| Formula | Space group | Case | Functional | Remark | Work function [eV] | observed |
|---|---|---|---|---|---|---|
| Hf-Ta-Ru compound Hf5TaRu6 | Immm, #71 | (001) face, d_slab = 6.8 Å | DFT (PBEsol) | - | 4.44 | - |
| CaNi2In2 | C2/m | (010) surface, 11.9 Å film | r2SCAN meta-GGA | - | 3.75 | - |
| hafnium silicide (Hf2Si) | P-62m, #189 | (10-10) face, d_slab = 6.3 Å | DFT (PBEsol) | - | 4.02 | - |
| V-Ni-Ga compound VNiGa | P-6m2, #187 | (11-20) face, d_slab = 6.1 Å | HSE06 hybrid DFT | - | 4.67 | - |
| ScAsTe | P4/nmm, #129 | (100) face, d_slab = 9.7 Å | r²SCAN+SOC | - | 4.74 | - |
| Y3Rh2Sn | - | (101) film, about 10 Å thick (on the ordered crystal's own axes) | DFT-LDA | - | 3.57 | - |
| D019 Co3Pt | P63/mmc, #194 | (0001) face, d_slab = 4.1 Å | DFT (PBEsol) | - | 5.16 | - |
| Nb-Sn compound Nb2Sn | I4/mmm, #139 | (001) face, d_slab = 4.5 Å | HISS | - | 3.33 | - |
| La-Ta-Ru compound LaTa2Ru3 | P4/mmm, #123 | (110) face, d_slab = 6.6 Å | DFT (PBEsol) | - | 3.88 | - |
| Sc-Fe-Ga compound Sc4FeGa3 | P4/mmm, #123 | (110) face, d_slab = 4.5 Å | HSE06 hybrid DFT | - | 3.44 | - |
| Mg-Sc-Pd compound Mg2ScPd2 | P-3m1, #164 | (11-20) face, d_slab = 9.0 Å | r2SCAN meta-GGA | - | 3.71 | - |
| zirconium tantalum selenide (Zr2TaSe6) | C2/m, #12 | atomically thin sheet, number of layers: 1 | HSE06+D3(BJ) | - | 5.01 | - |
| simple hexagonal graphite (C) | - | atomically thin sheet, 2 monolayers | r²SCAN+rVV10 | doubtful | 4.30 | C (graphene, P63/mmc): work function 4.6 eV (monolayer) |
| hafnium tantalum silicide (HfTa4Si3) | I4/mcm, #140 | (101) face, d_slab = 11.3 Å | r²SCAN+SOC | - | 4.10 | - |
| Sc-Ag-Ga compound ScAgGa | - | (100)-oriented slab, approximately 9 Å in thickness, {11-20}-oriented with respect to the parent hexagonal axes | HSE03 | - | 4.33 | - |
| magnesium iron germanide (MgFe6Ge4) | - | (0001)-oriented slab, thickness ≈ 13 Å, indices referred to the ordered cell | r2SCAN meta-GGA | doubtful | 4.83 | - |
| La-Zn-Ga compound La4Zn3Ga | R-3m, #166 | (11-20) face, d_slab = 13.1 Å | r²SCAN+SOC | doubtful: the cell's symmetry or starting geometry may have kept it from a lower structure | 3.11 | - |
| calcium manganese germanide (CaMn4Ge6) | I-42m, #121 | (001) face, d_slab = 4.4 Å | HSEsol | doubtful | 4.42 | - |
| Mg2PdGa3 | P63/mmc | (10-10) surface, 9.0 Å film | DFT (PBEsol) | - | 3.90 | - |
| Sc-Co-Al compound Sc2CoAl3 | P63/mmc, #194 | (10-10) face, d_slab = 4.5 Å | DFT (PBEsol) | - | 3.55 | - |
| lanthanum cobalt palladium phosphide (LaCoPdP2) | - | (110)-oriented slab, ~8 Å thick ({100} of the parent tetragonal lattice), outermost Co replaced by Ru | r2SCAN meta-GGA | - | 4.00 | - |
| Nb-V compound Nb5V | C2/m, #12 | (010) face, d_slab = 6.8 Å | r2SCAN meta-GGA | - | 4.69 | - |
| RuIr | P-6m2 | (11-20) surface, 5.4 Å film | HSE12s | - | 4.73 | - |
| copper arsenide (Cu4As) | I4/m, #87 | (110) face, d_slab = 4.1 Å | DFT (PBEsol) | - | 4.39 | - |
| Pd-Au-Ag compound PdAu4Ag3 | I4/mmm, #139 | (100) face, d_slab = 10.1 Å | HSE12s | - | 4.67 | - |
| Pt-Cu compound Pt2Cu | Cmcm, #63 | (010) face, d_slab = 11.5 Å | TM | - | 5.39 | - |
| Ta-W-Mo compound TaWMo2 | Immm, #71 | (010) face, d_slab = 6.7 Å | HSE06 hybrid DFT | - | 4.80 | - |
| zirconium titanium carbide (ZrTi2C3) | I4/mmm, #139 | (110) face, d_slab = 6.7 Å | HSE06 hybrid DFT | - | 4.06 | - |
| Mn-Fe-Pt-Ni compound Mn4FePtNi4 | P4mm, #99 | (110) face, d_slab = 6.1 Å | DFT (PBEsol) | - | 4.78 | - |
| Sr-Rh-Zn compound Sr3Rh4Zn2 | - | (001)-oriented slab, thickness t ≈ 8 Å (ordered-cell indices), Pt substitution at the outermost Rh sites | DFT-LDA | - | 3.17 | - |
| Pt-Ga-Al compound PtGaAl4 | I41/amd, #141 | (110) face, d_slab = 4.2 Å | HSE06 hybrid DFT | - | 4.52 | - |
| gadolinium platinum phosphide (GdPtP) | P-6m2, #187 | (11-20) face, d_slab = 6.2 Å | DFT (PBEsol) | - | 3.97 | - |